compound & symmetry & case & method & theoretical bandgap energy [eV] & expt. \\
\hline
Rh$_{2}$Co & - & (0001)-oriented film, about 13 Å thick ({111} on the underlying cubic axes), with Ru for the outermost Rh & PBEsol+DMFT & 0.00 & - \\
InGa$_{3}$AlP$_{5}$ (010) surface & #8 & 5.9 Å film & DFT-HSE06 & 1.22 & - \\
orthorhombic YAlO$_{3}$ (001) surface & - & 7.7 Å film & BEEF-vdW & 3.31 & - \\
TiRh$_{5}$Zn$_{2}$ (100) surface & #139 & 3.9 Å film & DFT-HSE06 & 0.00 & - \\
HfWN & P3m1 & (11-20) surface, 7.8 Å film & DFT-HSE06 & 0.00 & - \\
Ag$_{4}$In$_{4}$Te$_{3}$Se$_{5}$ & #1 & - & DFT-r2SCAN & 0.51 & - \\
Hf5MnSb2 & I4/mcm & (101) surface, 7.3 Å film & PBEsol+DMFT & 0.00 & - \\
MgZr3N4 & I4/mmm & (100) surface, 11.3 Å film & vdW-DF3-opt1 & 0.00 & - \\
La$_{2}$CrO$_{6}$ (001) surface & #15 & 12.0 Å film & DFT-r2SCAN & 2.01 & bulk La2CrO6 (C2/c): band gap = 2.39 eV (powder, diffuse reflectance absorption edge) \\
MgCu$_{2}$SiS$_{2}$Se$_{2}$ (110) surface & #42 & 8.3 Å film & N12-SX & 1.83 & - \\
Rh3Sn4 & R-3m & (10-11) surface, 3.5 Å film & DFT-HSE06 & 0.00 & - \\
IrBi2 & C2/m & - & TM & 0.00 & IrBi2 (phase not stated): band gap = 0 eV (a metal, no gap) \\